AsIS (Pnma, no. 62), biaxially strained by -2% in the (001) plane | r2SCAN+D3(BJ) | strain energy per atom: 3.866 meV atom⁻¹ | average in-plane stress (tensile positive): -1.134 GPa
rock-salt PbSe (Fm-3m) | r²SCAN | polycrystalline shear modulus in the Voigt-Reuss-Hill approximation: 30.52 GPa | Hill-averaged Young's modulus: 76.99 GPa | elastic stiffness c11: 134.0 GPa | elastic stiffness c12: 13.60 GPa | elastic stiffness c44: 18.66 GPa [experimental value: shear modulus 25.3 GPa (300 K, from measured sound speeds, ultrasonic pulse-echo), Young's modulus 65.2 GPa (rock salt, ultrasonic sound velocity), C11 123.7 GPa (300 K), C12 19.8 GPa (rock salt, 195.8 K), C44 15.91 GPa (298 K)]
Al4AsP2Sb (R3m, no. 160) | PBE | bulk modulus B: 67 GPa
Al2As5Ga2In (I-4m2, no. 119) | PBEsol | a-axis length: 4.069 Å | lattice parameter c: 28.78 Å | mass density: 4.759 g cm⁻³ | mean distance to the closest neighbouring atom: 2.477 Å | shortest Ga nearest-neighbour distance: 2.460 Å | distance from Ga to its farthest first-shell neighbor: 2.471 Å
O2Sn (P6222, no. 180) | PBEsol (remark: without LO-TO splitting) | ω_max(Γ): 880 cm^-1 [experimental value: O2Sn (rutile, P42/mnm): highest zone-centre phonon 779.2 cm⁻¹ (powder, Raman)]
Al2GaSb3 (Imm2, no. 44) | PBEsol | mass density: 4.652 g cm⁻³ | mean distance to the closest neighbouring atom: 2.656 Å | a-axis length: 4.352 Å | lattice parameter b: 13.05 Å | lattice parameter c: 6.147 Å | average distance from the Sb site to its 4 nearest neighbors: 2.664 Å
GeO8SiSn2 (Pmmm, no. 47) | rigid-ion Morse (force field) (remark: without LO-TO splitting) | ω_max(Γ): 964 cm^-1
As3BGaSc (P63mc, no. 186), in the GaAlBAs3 lattice | LDA | D(E) averaged from about 0.4 eV below to about 0.4 eV above E_F: 0.487 states/eV per atom
NiSi2 (Fm-3m, no. 225), at 9 GPa | SevenNet-0 (machine-learned potential) | volume: 13 Å^3/atom [experimental value: NiSi2 (Fm-3m) at ambient pressure: volume 13.17 Å³/atom (diffraction)]
Zn6CN2Te (Pmn21), +1.2% biaxial strain in the (100) plane | PBE | m_h* (harmonic average over directions): 0.387 mₑ | strain energy per atom: 1.001 meV atom⁻¹ | average in-plane stress (tensile positive): 0.668 GPa
Y3Sc2InN6 (Cm) | r²SCAN | m_h* (harmonic average over directions): 0.660 mₑ
Fe2MnNi9 (P4/mmm, no. 123) | LDA | net spin moment: 1.2 Bohr magnetons per atom
SrCa4S5 (R-3m) | PBEsol | volume: 23 Å^3/atom
AlB2N4Sc (P-42m, no. 111) | GW (G0W0@PBE) | theoretical minimum direct band gap: 3.801 eV
Au3F6Li2 (C2/m, no. 12) | PBE | theoretical electronic band gap: 0.0 eV
alpha-Ti (P63/mmc) | PBE | frequency of the lowest Γ-point optical mode (negative values denote imaginary frequencies): 132.4 cm^-1
BrMn2P (R3m, no. 160) | PBE (remark: not the ground state) | volume: 25 Å^3/atom
HfZrO4 (P-4m2), +1.5% biaxial strain in the (001) plane | PBEsol | static dielectric constant: 152 [experimental value: Hf0.5Zr0.5O2 (ferroelectric orthorhombic, Pca21): static permittivity 40 (film, 10 nm, C-V measurement)]
MgZn (P63/mmc), -2% biaxial strain in the (0001) plane | PBEsol (remark: doubtful) | strain energy per atom: 5.365 meV atom⁻¹
Ge3Ti3V2 (P63/mcm, no. 193), ε_[0001] = -0.8%, uniaxial | MACE-MPA-0 (machine-learned potential) | strain energy per atom: 0.972 meV atom⁻¹ | axial stress under uniaxial loading (tensile positive): -2.556 GPa
C4Hf6SiV (P-6m2, no. 187), in the Ti6VSiC4 lattice | r²SCAN | mean distance to the closest neighbouring atom: 2.249 Å | d_avg (Hf site to first-shell neighbours): 2.184 Å
ordered Ga0.75Al0.25N (Pm, no. 6), at 4 GPa | r²SCAN | theoretical minimum direct band gap: 3.005 eV [experimental value: Ga0.75Al0.25N (alloy, P63mc): band gap 3.95 eV (film, 106 nm, 300 K, spectroscopic ellipsometry)]
S2Se2SnV (P-3m1, no. 164) | PBE+D3(BJ) | ΔH_f: -0.5 eV per atom
AlTc2 (I4/mmm, no. 139), ε_[001] = -2.25%, uniaxial | optB88-vdW | frequency of the lowest Γ-point optical mode (negative values denote imaginary frequencies): 257.9 cm^-1
Li2FeCuO4 (I-4m2), -1% uniaxial strain along [001] | PBEsol | D(E) averaged from about 0.2 eV below to about 0.2 eV above E_F: 0.555 states/eV per atom | spin polarization near the Fermi level: -23.74 % | maximum site-projected spin moment: 2.797 μ_B | strain energy per atom: 0.281 meV atom⁻¹ | axial stress under uniaxial loading (tensile positive): -1.020 GPa
In3AlN4 (C2/m), +2% uniaxial strain along [001] | GFN1-xTB (tight binding) | volume: 14 Å^3/atom
Ca2F6KRb (Fm-3m, no. 225), ε_[001] = +1%, uniaxial | r2SCAN+D4 | theoretical minimum direct band gap: 7.181 eV
LaHf2TaO8 (I-4) | PBE (remark: doubtful) | electron effective mass m*: 1.57 mₑ
Hf4S2Se8Zr (P-3m1, no. 164) | PBE+D3(BJ) | theoretical electronic band gap: 0.2 eV
Ca2BiTaO6 (I4/m) | SevenNet-l3i5 (machine-learned potential) | frequency of the lowest Γ-point optical mode (negative values denote imaginary frequencies): -197.8 cm^-1
Pb7Sn (Pmm2, no. 25), at 2 GPa | LDA | volume: 35 Å^3/atom
Mg2Ni2Ta2O9 (P-3c1) | PBE+U | a-axis length: 5.190 Å | lattice parameter c: 14.10 Å